G0W0@r²SCAN predicts that red bronze KMo₃O₉ (r2SCAN-optimized structure) has a calculated least direct gap of 1.46 eV.

r²SCANh gives EuZnGeS₄ (Fddd) a volume of 23.1 Å³ per atom. As measured, it has a volume of 23.04 Å³/atom (296 K, diffraction).

PBE gives ThOTe (P4/nmm) a volume of 22.0 Å³ per atom. Measurements on it find a volume of 21.27 Å³/atom (100 K, diffraction).

diffusion Monte Carlo predicts that MgAl₂O₄ spinel (r2SCAN-optimized structure) has a cohesive energy of 6.11 eV per atom. Measurements on it find a cohesive energy of 6.101 eV per atom.

optB86b-vdW predicts that alpha-Sn (Fd3̄m) (remark: the same as without the splitting, since it has no polar mode) has a highest phonon at Γ with LO-TO splitting of 177 cm⁻¹. In experiments on it, the zone-centre LO phonon is 197 cm⁻¹ (α, 300 K).

HSEsol predicts that Ba3ZnSb2O9 (P63/mmc) has a volume of 13.9 Å³ per atom. Experimentally, it has a volume of 14.29 Å³/atom (diffraction).

r²SCAN0 predicts that ZrGeO4 (I41/a) has an isotropic shear modulus of 108 GPa, an isotropic Young's modulus of 283 GPa, an isotropic Poisson's ratio of 0.309, an elastic constant C11 of 454 GPa, an elastic constant C12 of 193 GPa and an elastic constant C13 of 151 GPa.

PBE0 predicts that TlCl (Pm-3m) has an electronic permittivity of 4.57. Experiment gives it an electronic permittivity of 5.1 (square of refractive index).

SCAN gives hexagonal P4O10 (R3c) a lattice constant a of 10.417 Å and a lattice constant c of 13.607 Å. Experimentally, P4O10 (R3c) has a = 10.29, c = 13.35 Å.

HSE06+D3 predicts that BaNd2CuO5 (P4/mbm) (remark: 4f moments left out) has a spin moment of Cu of 0.68 μB.

optB88-vdW gives OsO₄ (C2/c) a volume of 15.8 Å³ per atom. Measurements on OsO4 (C2) find a volume of 16.43 Å³/atom (diffraction).

HSEsol gives rocksalt CsH a calculated least direct gap of 3.04 eV. Experimentally, it has a band gap of 4.4 eV (at zero pressure).

r²SCANh gives gupeiite (Fe₃Si) a formation energy of -0.11 eV per atom. Experimentally, Fe3Si (Fm-3m) has a formation enthalpy of -93.72 kJ/mol.

LDA gives ferruccite (NaBF₄) (Cmcm) a lattice constant a of 6.614 Å, a lattice constant b of 5.927 Å and a lattice constant c of 6.637 Å. When NaBF4 (Cmcm) is measured, a = 6.842, b = 6.272, c = 6.795 Å (293 K, synchrotron powder XRD, on the paper's own axes).

HSE06 gives antifluorite Rb2S (Fm-3m) a volume of 39.3 Å³ per atom. When Rb2S (Fm-3m) is measured, the volume is 37.31 Å³/atom (diffraction).

RPBE predicts that cubic NaClO₃ has an isotropic shear modulus of 9.66 GPa, an isotropic Young's modulus of 24.4 GPa, an isotropic Poisson's ratio of 0.264, an elastic constant C11 of 30.4 GPa, an elastic constant C12 of 10.7 GPa and an elastic constant C13 of 10.7 GPa. When it is measured, the shear modulus is 13.56 GPa (cubic, 298 K, Hill average of single-crystal constants, resonance), the Poisson's ratio is 0.277 (cubic, 298 K, Hill average of single-crystal constants, resonance), the C11 is 49.9 GPa (single crystal, 293 K, ultrasonic) and the C12 is 14.2 GPa (cubic, single crystal, 298 K).